CuBr (space group No. 216), on the lattice of CuCl / PET-OMat-S (machine-learned potential) / bulk modulus: 96 GPa; vs expt.: CuBr (F-43m): bulk modulus = 36.6 GPa (powder, high-pressure neutron diffraction)
ordered Cd₀.₄Hg₀.₄Zn₀.₂Te (space group No. 44) / Stillinger-Weber (force field) / bulk modulus: 44 GPa
PbSnO₃ (space group No. 63) / MACE-MPA-0+D3(BJ) (machine-learned potential) / bulk modulus: 87 GPa
ordered Sc₂FeIn₀.₅Al₀.₅ (space group No. 47) / PET-OMat-S (machine-learned potential) / bulk modulus: 88 GPa
cubic NbN / DFT-r2SCAN / bulk modulus: 321 GPa; vs expt.: bulk modulus = 348 GPa
Al₂NP (space group No. 46) / MACE-MPA-0 (machine-learned potential) / bulk modulus: 112 GPa
SnN (space group Fm-3m) / DFT-PBEsol / bulk modulus: 146 GPa
VGeSi (space group Fdd2) / SevenNet-l3i5 (machine-learned potential) / bulk modulus: 169 GPa
PdNi (space group No. 164) / DFT-PBEsol / bulk modulus: 207 GPa
ordered Ge₀.₃Si₀.₇ (space group No. 119) / GFN1-xTB (tight binding) / bulk modulus: 82 GPa
LaLuO₃ (space group No. 12) / MACE-MPA-0+D3(BJ) (machine-learned potential) / bulk modulus: 130 GPa
GaAlP2 (space group R3m) / DFT-PBEsol / bulk modulus: 86 GPa
wurtzite CdTe (space group P63mc) / MACE-MPA-0 (machine-learned potential) / bulk modulus: 33 GPa; vs expt.: CdTe (phase not stated): bulk modulus = 44.5 GPa (4 K, adiabatic)
zinc-blende SnC / PBEsol+D3 / bulk modulus: 141 GPa
Co₂AgPd (space group No. 10) / EAM (force field) / bulk modulus: 178 GPa
ordered CoNiSi₀.₅Ge₀.₅ (space group No. 187) / PET-OMat-S (machine-learned potential) / bulk modulus: 201 GPa
GeSnPCl (space group No. 160) / PET-OMat-S (machine-learned potential) (remark: doubtful: it relaxed to a cell whose proportions differ from the given one's by over 8%) / bulk modulus: 19 GPa
In2Ga2P2SbAs (space group Cm) / PET-MAD-S 1.6 (machine-learned potential) / bulk modulus: 60 GPa
Sn₃CGe₂ (space group No. 8) / PET-MAD-S 1.6 (machine-learned potential) / bulk modulus: 65 GPa
PbSiCSn (space group No. 31) / MACE-MPA-0 (machine-learned potential) / bulk modulus: 35 GPa
Ti6IrCu (space group Pm-3) / MACE-MPA-0 (machine-learned potential) / bulk modulus: 154 GPa
ordered Zr₀.₂₅Hf₀.₇₅N (space group No. 65) / PET-OMat-S (machine-learned potential) / bulk modulus: 250 GPa
Ti4Ga3Al (space group Pmmm) / MACE-MPA-0 (machine-learned potential) / bulk modulus: 123 GPa
TaB₂ (space group No. 194) / SevenNet-0 (machine-learned potential) / bulk modulus: 295 GPa; vs expt.: TaB2 (AlB2-type hexagonal, P6/mmm): bulk modulus = 336.3 GPa (powder, equation of state from high-pressure X-ray diffraction)